DFT results

Sb4Se3S3 in Pmc21
functional: HSE06+D3
computed minimum direct energy gap: 1.47 eV
computed band gap including spin-orbit coupling: 1.34 eV
crystal density: 5.66 g cm⁻³
formation energy with respect to competing phases: 5 meV per atom
expt.: Sb4Se3S3 (alloy, Pnma): band gap 1.33 eV (nanostructure, optical absorption)

Ti2BN in Cmcm
functional: linear response in r2SCAN
EPC constant λ: 0.37

DyHg6 in P4/mmm
functional: r2SCAN, with independent particles
film k at 193 nm: 1.37
film RI at 193 nm: 0.75

Cd3BeTe4 in I-42m
functional: DFT-HSE06
V/N: 32 Å³/atom